Within DFT (LDA), trigonal S3 Te1 Ti1 W1 (space group P3m1, trigonal) is found to have a net spin moment of 0.00 μB/atom.
Within rSCAN, orthorhombic As2 La1 Li1 V1 (space group Pmmm, orthorhombic) (under biaxial strain of +3.6% in the (100) plane, other dimensions fixed) is found to have a net spin moment of 0.52 μB/atom.
hexagonal Mn1 Te1 (space group P6₃/mmc, hexagonal) was studied in HSEsol, where its net spin moment equals 2.05 μB/atom.
Within DFT-PBE, monoclinic B2 Co1 Fe2 Mn1 (space group Cm, monoclinic) (under biaxial strain of +1.6% in the (001) plane, other dimensions fixed) is found to have a net spin moment of 0.95 μB/atom.
Within DFT-r2SCAN, hexagonal Fe11 Ni1 (space group P6̄m2, hexagonal) (keeping the Ru₁₁Ni lattice) is found to have a net spin moment of 2.80 μB/atom.
MnAs2O6 (space group P-31m) (-2.4% uniaxial strain along [11-20], other dimensions held) was studied in DFT-PBE, where its net spin moment equals 0.56 μB/atom.
Within DFT-PBEsol, fcc Co (-0.5% biaxial strain parallel to (110)) is found to have a net spin moment of 1.66 μB/atom. When unstrained Co (fcc, Fm-3m) is measured, the saturation moment per atom is 1.7 μB (bulk phase value).
hexagonal Ag1 Co3 (space group P6̄m2, hexagonal) was studied in DFT-PBE, where its net spin moment equals 1.22 μB/atom.
Within DFT-PBE, tetragonal Mn1 Rb1 Te2 (space group I4̄m2, tetragonal) (-1.5% biaxial strain parallel to (001)) is found to have a net spin moment of 1.00 μB/atom.
tetragonal Al1 P2 Ti1 (space group P4̄m2, tetragonal) was studied in TPSS, where its net spin moment equals 0.23 μB/atom.
Within DFT-PBEsol, CoNiSn2 (space group Pmm2) (+2.4% uniaxial strain along [100]) is found to have a net spin moment of 0.09 μB/atom.
cubic Dy1 Fe4 Lu1 (space group F4̄3m, cubic) (+1.2% biaxial strain parallel to (001)) was studied in SCAN, where its net spin moment equals 0.45 μB/atom.
V6Mn2Co4C (space group Fd-3m) was studied in DFT-PBE, where its net spin moment equals 0.19 μB/atom.
V4Cu2C (space group Fd-3m) was studied in DFT-PBE, where its net spin moment equals 0.00 μB/atom.
orthorhombic Cr1 La1 O3 (space group Pnma, orthorhombic) (alternating spin-up and spin-down (001) planes) was studied in r2SCAN+rVV10, where its net spin moment equals 0.00 μB/atom.
Within PBE+U, monoclinic Ca2 Ni9 O13 (space group C2/m, monoclinic) is found to have a net spin moment of 0.58 μB/atom.
trigonal Se4 V1 W1 (space group P3̄m1, trigonal) (keeping the WMoSe₄ lattice) was studied in PBE+D3(BJ), where its net spin moment equals 0.15 μB/atom.
Within DFT-r2SCAN, Ba3B2Mn3O12 (space group P-62m) is found to have a net spin moment of 0.45 μB/atom.
MnPt4 (space group I4/mmm) was studied in LAK, where its net spin moment equals 0.79 μB/atom.
Within DFT (LDA), trigonal Nb1 Re1 S8 Ti2 (space group P3m1, trigonal) (keeping the NbW₂ReS₈ lattice) (remark: doubtful) is found to have a net spin moment of 0.00 μB/atom.
cubic Al1 Fe2 Nb1 (space group Fm3̄m, cubic) (keeping the VFe₂Al lattice) was studied in DFT-r2SCAN, where its net spin moment equals 0.00 μB/atom.
Within DFT-PBE, tetragonal Fe13 Ni3 (space group P4/mmm, tetragonal) is found to have a net spin moment of 2.21 μB/atom.
tetragonal Fe2 Ho1 Sn2 (space group I4/mmm, tetragonal) was studied in DFT-PBEsol, where its net spin moment equals 1.68 μB/atom.
Within DFT-r2SCAN, tetragonal K1 La1 Ru2 Se6 (space group P4/mmm, tetragonal) is found to have a net spin moment of 0.37 μB/atom.
Within DFT-r2SCAN, tetragonal Lu1 O8 Sr2 V3 (space group P4mm, tetragonal) is found to have a net spin moment of 0.00 μB/atom.
orthorhombic Co2 Mn1 Pt1 (space group Pmm2, orthorhombic) was studied in DFT (LDA), where its net spin moment equals 1.50 μB/atom.
tetragonal La2 Ni1 O6 Sn1 (space group P4/mmm, tetragonal) was studied in DFT-PBEsol, where its net spin moment equals 0.07 μB/atom.
rhombohedral Bi1 Co2 La1 O6 (space group R32, rhombohedral) (keeping the LaTi₂BiO₆ lattice) was studied in DFT-PBEsol, where its net spin moment equals 0.31 μB/atom.
Within r2SCAN+rVV10, BiVAs2Cl2 (space group Pm) is found to have a net spin moment of 0.33 μB/atom.
Within PBE+D3(BJ), trigonal Re1 S3 Se1 W1 (space group P3m1, trigonal) is found to have a net spin moment of 0.09 μB/atom.
Within LAK, tetragonal Co1 Fe3 (space group P4/mmm, tetragonal) (+1.5% biaxial strain parallel to (001)) is found to have a net spin moment of 2.46 μB/atom. In experiments on unstrained Fe0.75Co0.25 (alloy, Im-3m), the saturation moment per atom is 2.45 μB (magnetization).
Within DFT-PBEsol, CrTaO4 (space group Pmn21) is found to have a net spin moment of 0.50 μB/atom.